Measurements on Li2SrTa2O7 (I4/mmm) find a band gap of 3.9 eV (powder, diffuse reflectance). HSE06@PBE gives layered perovskite Li2SrTa2O7 (space group No. 139) a theoretical band gap of 4.00 eV. Measurements on TaN (P-62m) find a volume of 11.34 Å³/atom (diffraction). MACE-MPA-0 (machine-learned potential) gives TaN (space group P-62m) a volume of 11.2 A^3/atom. PBEsol predicts that CePdGa6 (space group No. 123) ((100) plane strained biaxially by -2%) has a volume of 17.9 A^3/atom. LAK gives TaMoCN (space group No. 160) a volume of 11.1 A^3/atom. vdW-DF-cx gives Cd2TeSe (space group No. 8) (+1.5% [010] uniaxial strain) a hole eff. mass (directional harmonic avg.) of 0.179 mₑ, an E_strain of 0.573 meV per atom and a uniaxial stress (tension positive) of 0.406 GPa. PBEsol predicts that Tl2BiSbSe4 (space group No. 12) ((010) plane strained biaxially by -1%) has a volume of 27.8 A^3/atom. LDA predicts that lead metastannate (PbSnO3) (space group No. 38) (remark: doubtful: it includes the strain energy of another functional's geometry) has a formation enthalpy of -1.66 eV/atom. Experiment gives ZnO (P63mc) a volume of 11.90 Å³/atom (298 K, diffraction). PBEsol+D3(BJ) predicts that zinc oxide (ZnO) (space group No. 129) has a volume of 12.2 A^3/atom.